PBEsol run on Ni3TeO6 (space group R3, #146) (remark: not the ground state) finished: maximum local spin moment = 1.557 μ_B [measured: ordered moment = 1.93 μB (for Ni, 1.5 K, neutron powder diffraction)]
optB88-vdW run on ordered Ta0.5Nb0.5N (space group P-6m2, #187) finished: volume per atom = 11 Å^3/atom